First-principles data

1. PtOsBaO6 in P-31c, No. 163: MACE-MPA-0 (machine-learned potential) isotropic shear modulus μ (Hill approximation) 32.72 GPa, Young's modulus (Voigt–Reuss–Hill average) 87.81 GPa, c11 161.5 GPa, c12 85.39 GPa, c13 60.95 GPa, c33 116.5 GPa
2. RuAs4 in C222_1, No. 20: optB88-vdW V/N 20 Å3/atom
3. VSr3N3 in Cmcm, No. 63: MACE-MPA-0 (machine-learned potential) B0 69 GPa
4. VTi4Ge3 in I4/mcm, No. 140, uniaxial [110] strain of +2.4%: N12 DOS within ~0.4 eV of EF 0.965 states/eV per atom
5. CoMo2 in I4/mcm, No. 140: PET-OMat-S (machine-learned potential) E_form 0.0 eV per atom
6. A-type La2O3: HSE V/N 16 Å3/atom [observed: La2O3 (Ia-3): volume 18.62 Å³/atom (diffraction)]
7. cubic ZrO2 in Fm-3m, No. 225: TPSS (remark: doubtful: it includes the strain energy of another functional's geometry) E_form -3.5 eV per atom [observed: ZrO2 (monoclinic, P21/c): formation enthalpy -1094.8 kJ/mol, or -3.7824 eV/atom (298 K)]
8. CoIr2W in Ama2, No. 40: WC net magnetic moment μ 0.1 μB/atom